DFT results

Cu3 Fe1 S2 Se2 in #35 by BEEF-vdW => DOS within ~0.2 eV of E<sub>F</sub> 0.388 states/eV per atom, spin polarization near E<sub>F</sub> 92.94 %, highest spin magnetic moment among all atomic sites 2.634 μ_B
FeB-type MnB in Pnma, spins parallel by LDA => magnetic moment 0.83 μ_B/atom [lab value: MnB (Pnma): saturation moment per atom = 0.96 μB (0 K)]
alpha-TeVO<sub>4</sub>, (100) in-plane biaxial strain of +0.5% by GGA-PBEsol => magnetic moment 0.17 μ_B/atom
Ca2 N4 Ti1 Zr1 in #99 by PET-MAD-S 1.6 (machine-learned potential) (remark: without LO-TO splitting) => highest phonon wavenumber at q = 0 (without LO–TO splitting) 800 1/cm
Co3 Cu1 Mo1 Ta1 in #160 by r2SCAN+rVV10 => DOS within ~0.2 eV of E<sub>F</sub> 0.909 states/eV per atom, spin polarization near E<sub>F</sub> -6.67 %, highest spin magnetic moment among all atomic sites 1.895 μ_B
V3Ta5 in P4/mmm, -1% biaxial strain in the (001) plane by GGA-PBEsol => atomic volume 15.7 Å3/atom
CsCl-type GeTe by OFR2 => atomic volume 23.7 Å3/atom [lab value: GeTe (Fm-3m): volume = 27.16 Å³/atom (diffraction)]
MnRuBr6 in C2/m, -2.4% biaxial strain in the (010) plane, other dimensions held by PBEsol+DMFT => largest long-lived d-shell local moment in the paramagnetic state 4.773 μ_B, maximum short-time (τ = 0) d-shell moment 4.796 μ_B
Ca2 Hf1 O6 Ti1 in #87 by QSGW => calculated minimum direct energy gap 5.901 eV
Cl1 F3 Ge1 in #36, P = 3 GPa by HSE06+D3 => electron effective mass 0.59 m_e
Co2 Ge1 Pt1 Si2 in #123, lattice parameters set to Co<sub>2</sub>NiGeSi<sub>2</sub> values by PBEsol+SOC => DOS within ~0.2 eV of E<sub>F</sub> 0.793 states/eV per atom
Co5 Ir4 Ni1 in #123 by GGA-PBEsol => magnetic moment 0.62 μ_B/atom